Simulation summary

TaRh (No. 123) was studied in PBEsol, where its near-Fermi-level density of states (DOS, window half-width ≈ 0.2 eV) equals 0.742 states/eV per atom, its average vF equals 6.268 10⁵ m/s, its GH equals 95.13 GPa, its modulus of elasticity (Hill average) equals 254.5 GPa, its elastic stiffness constant C11 equals 427.6 GPa and its elastic stiffness constant C12 equals 148.5 GPa.

Cs2TiSe3 (No. 63) (+1% (010) biaxial strain) was studied in r2SCAN, where its elastic strain energy equals 0.940 meV/atom and its direction-averaged in-plane stress σip (positive for tension) equals 0.417 GPa.

Al2Ga2N2PAs (No. 42) was studied in WC, where its near-Fermi-level density of states (DOS, window half-width ≈ 0.4 eV) equals 0.145 states/eV per atom and its mixing energy relative to Ga4N2PAs and Al4N2PAs in the I-42m structure equals -5.929 meV/atom.

Within r2SCAN, SnPbSi2O8 (C2/m) is found to have a computed energy band gap of 1.60 eV.

MgAg2GeSe4 (I-4) (+0.8% uniaxial strain along [100]) was studied in HSE06, where its mean atomic volume equals 26.1 A^3/atom.

Within PBEsol, TaNiGa (No. 216) is found to have a ΔEf of -0.36 eV per atom.

Within DD-RSH-CAM, CaHfO3 (No. 167) is found to have a computed minimum direct energy gap of 7.155 eV.

When unstrained SrO (Fm-3m) is measured, the highest zone-centre phonon is 224.2 cm⁻¹ (TO mode). rock salt SrO (No. 225) ([111] axis strained by -2.4%, remaining dimensions unchanged) was studied in r²SCAN+D4 (remark: without LO-TO splitting), where its highest optical phonon frequency at Γ equals 232 cm-1.

Within HSE06, Hf2CrN (No. 194) (remark: not the ground state; doubtful) is found to have a ΔEf of -0.73 eV per atom.

HgPb3S2Te2 (Cm) was studied in PBEsol, where its maximum zone-centre phonon frequency ω_max of the modelled cell equals 236.3 cm-1.

Within BEEF-vdW, Ca2Pd4SiGeSb2 (No. 38) (fixed Ca2Pd4SiGeAs2 cell) is found to have a near-Fermi-level density of states (DOS, window half-width ≈ 0.2 eV) of 0.412 states/eV per atom.

LiHfPtIn (No. 216) was studied in r2SCAN, where its average electron effective mass equals 1.26 m0.

Mn3FeAl4 (No. 123) (-1.5% (110) biaxial strain) was studied in r2SCAN (remark: doubtful: it relaxed to a cell whose proportions differ from the given one's by over 8%), where its lowest zone-centre optic mode frequency (negative when imaginary) equals 119.9 cm-1.

K2SCl4 (No. 139) was studied in vdW-DF2, where its GH equals 8.45 GPa, its modulus of elasticity (Hill average) equals 21.56 GPa, its elastic stiffness constant C11 equals 33.51 GPa, its elastic stiffness constant C12 equals 8.59 GPa and its elastic stiffness constant C13 equals 8.64 GPa.

Within PBEsol, HfSnO4 (No. 65) (-1.5% (001) biaxial strain) is found to have an elastic strain energy of 6.509 meV/atom and a direction-averaged in-plane stress σip (positive for tension) of -5.405 GPa.

Within r²SCAN+SOC, Mg2Pt (C2/c) is found to have a near-Fermi-level density of states (DOS, window half-width ≈ 0.2 eV) of 0.278 states/eV per atom.

Cd2Zn4S3Se3 (No. 156) (+1% biaxial (10-10) strain at constant perpendicular cell length) was studied in DD-RSH-CAM, where its computed energy band gap equals 2.13 eV.

Experimentally, MgO2 (Pa-3) has a formation enthalpy of -148.9 kcal/mol, or -2.152 eV/atom (298 K). MgO2 (Pa-3) was studied in r²SCAN+D3(BJ), where its ΔEf equals -1.92 eV per atom.

Within PBEsol+SOC, VMoP2 (No. 26) ((2+2) SL) is found to have a near-Fermi-level density of states (DOS, window half-width ≈ 0.4 eV) of 0.513 states/eV per atom.

Ga3AlN2P2 (P3m1) (on the lattice of Ga3AlN2As2) was studied in r²SCAN+rVV10, where its computed energy band gap equals 0.00 eV.

When unstrained SiC (3-layer polytype, F-43m) is measured, the highest zone-centre phonon is 795 cm⁻¹ (Raman). Within HSE06, 27R-SiC (No. 160) (under uniaxial strain of -1.5% in the [1-100] direction) (remark: without LO-TO splitting) is found to have a highest optical phonon frequency at Γ of 985 cm-1.

Within PBEsol+DMFT, AlMoSiN (No. 186) is found to have a maximum PM-phase persistent d-shell moment of 0.141 μB, an instantaneous d-shell moment (maximum over sites) of 1.727 μB and a quasi-particle mass in units of the bare band mass of 1.113.

CsInH4 (No. 216) was studied in HSE06, where its computed energy band gap equals 5.36 eV.

Sb2S (No. 129) was studied in HSE06+D3(BJ), where its lowest zone-centre optic mode frequency (negative when imaginary) equals -46.78 cm-1.

Within HISS, PbNbNO2 (I4cm) is found to have a computed energy band gap of 2.54 eV.

Within HSEsol+SOC, Mg2HfZrCu4 (No. 123) is found to have a near-Fermi-level density of states (DOS, window half-width ≈ 0.2 eV) of 0.338 states/eV per atom.

Ge7C (Amm2) was studied in HSE12, where its computed energy band gap equals 0.00 eV.

TiHfCAs (No. 186) was studied in LDA, where its computed energy band gap equals 0.00 eV.

Within SevenNet-0 (machine-learned potential), Heusler Co2FeSn (Fm-3m) is found to have a longitudinal sound speed in the polycrystalline material of 4.908 km/s, a transverse elastic wave velocity in the polycrystal of 1.569 km/s and a Debye temperature ΘD from the average sound velocity of 225.3 K.

ScTiRe4 (No. 216) was studied in MS1, where its near-Fermi-level density of states (DOS, window half-width ≈ 0.2 eV) equals 0.927 states/eV per atom.

Cr3N2 (R-3m) was studied in HSE06, where its total magnetic moment per atom equals 1.74 μB per atom.

NbNiGe (No. 139) was studied in r2SCAN, where its cell parameter a equals 3.634 Å, its lattice parameter c equals 12.95 Å, its mass density equals 8.709 g cm⁻³ and its mean nearest-neighbor separation equals 2.488 Å.